Nb6AlSb (Pm-3), on the lattice of Nb6AlAs; PBEsol; electronic density of states near the Fermi level (within about 0.2 eV): 1.273 states/eV per atom
ordered Ge0.25Si0.75O2 (Cmmm, orthorhombic), -0.75% uniaxial strain along [010]; HSE06+D3(BJ); calculated Eg (direct): 5.664 eV
ZrNb5 (P2/m), -0.75% uniaxial strain along [010]; PBE; volume per atom: 18.8 Å³ per atom
RuCoNi2Si8 (R3m, rhombohedral), at 2 GPa; PBEsol; volume change: -1.120 %
LiAlW2O8 (P2, monoclinic), -2.25% biaxial strain in the (100) plane; PET-OMAD-S (machine-learned potential); volume per atom: 10.0 Å³ per atom
ordered InP0.5As0.5 (P-4m2, tetragonal); GW (G0W0@PBE); calculated bandgap: 0.60 eV
Ca2Au2Pb (P4/mbm), -1% uniaxial strain along [110]; MACE-MPA-0 (machine-learned potential); volume per atom: 25.6 Å³ per atom [expt.: unstrained Ca2Au2Pb (P4/mbm): volume 24.72 Å³/atom (293 K, diffraction)]
CrAu4 (I4/m), no spin; PBE (remark: doubtful); electronic density of states near the Fermi level (within about 0.4 eV): 1.486 states/eV per atom
ordered Hf0.75Zr0.25O2 (C2/m, monoclinic); PBE; calculated Eg (direct): 3.959 eV
CaFe2HfO6 (R32), at 1.5 GPa; PBEsol; volume per atom: 10.1 Å³ per atom
MnPS3 (C2/m, monoclinic); rev-vdW-DF2; magnetic moment: 0.00 Bohr magnetons per atom
ordered Ga0.5Al0.5N (R-3m, rhombohedral); PBEsol; volume per atom: 8.8 Å³ per atom